Cs4ThMo4O16 (P2/c): calculated and measured properties

Volume: calculated: r²SCAN 19.45 Å³/atom | expt.: 19.25 Å³/atom (293 K, diffraction)